Computed values

UCoGa5 (space group P4/mmm) | PET-OMat-S (machine-learned potential) | volume 17.4 Å³/atom; vs experiment: volume 17.21 Å³/atom (diffraction)
tetragonal Cs2KYBr6 (space group P4/mmm, No. 123), P4/mmm-type order, 67% pairs of dissimilar atoms | DFT-PBEsol | volume 39.4 Å³/atom
orthorhombic AlGaSSe2 (space group Imm2, No. 44) | DFT-HSE06 | volume 27.6 Å³/atom
tetragonal LaRhNiSnSb (space group P4/nmm, No. 129), (100)-plane biaxial strain: -2% | BEEF-vdW | volume 20.8 Å³/atom
trigonal Sn3Zr2SSe9 (space group P3m1, No. 156), +1.5% [11-20] uniaxial strain | HSE06+D3 | volume 26.2 Å³/atom
tetragonal TiRu2Ni (space group I-4m2, No. 119) | DFT-r2SCAN | volume 13.2 Å³/atom
In2AsPS6 (space group Pmmn) | DFT-r2SCAN | volume 25.4 Å³/atom
trigonal TaTiPtAl3 (space group P-3m1, No. 164), P-3m1-type order, 25% pairs of dissimilar atoms | PET-MAD-S 1.6 (machine-learned potential) | volume 15.5 Å³/atom
monoclinic SrAuSe2 (space group C2/m, No. 12) | DFT-r2SCAN (remark: doubtful: the cells may differ in a second way, such as a distortion that only some of them made, so their differences needn't come from the stated change) | volume 27.4 Å³/atom
monoclinic WPt2S4Te2 (space group C2/m, No. 12) | DFT-r2SCAN | volume 22.9 Å³/atom
monoclinic Ga2Al2N3P (space group Cm, No. 8) | DFT-r2SCAN | volume 13.0 Å³/atom
monoclinic Ag4HgGe2Te7 (space group Cc, No. 9) | DFT-r2SCAN | volume 31.7 Å³/atom
monoclinic TaPtSe4 (space group P2/m, No. 10), at 0.5 GPa | rev-vdW-DF2 | volume 22.2 Å³/atom
tetragonal Zr2Co2Sn (space group P4/mbm, No. 127), -1.5% [001] uniaxial strain | BEEF-vdW | volume 17.1 Å³/atom
orthorhombic ordered Ga0.25Al0.75P0.5As0.5 (space group Amm2, No. 38) | DFT-r2SCAN | volume 21.6 Å³/atom
hexagonal ordered HfRhGa0.5Al0.5 (space group P-6m2, No. 187) | DFT-r2SCAN | volume 16.5 Å³/atom
V (space group Im-3m) | DFT-r2SCAN | volume 13.3 Å³/atom; vs experiment: volume 13.86 Å³/atom (diffraction)
rhombohedral CsRb4CuSb2 (space group R-3m, No. 166) | vdW-DF-cx | volume 39.4 Å³/atom
monoclinic SrBa2PbTe4 (space group P2/m, No. 10) | DFT-HSE06 | volume 39.8 Å³/atom
trigonal ordered GaP0.5As0.375Sb0.125 (space group P3m1, No. 156), +1% [11-20] uniaxial strain | DFT-r2SCAN | volume 22.3 Å³/atom
tetragonal Sc4RuAg3 (space group P4/mmm, No. 123) | DFT-r2SCAN | volume 19.0 Å³/atom
monoclinic SrPb5Te6 (space group C2/m, No. 12), (001)-plane biaxial strain: -1.5% | DFT-r2SCAN | volume 35.0 Å³/atom
rhombohedral W2CoAl3 (space group R-3m, No. 166), (0001)-plane biaxial strain: +3% | DFT-PBEsol | volume 14.1 Å³/atom
orthorhombic Ca3Ni2In7 (space group Cmmm, No. 65) | DFT-PBE | volume 24.7 Å³/atom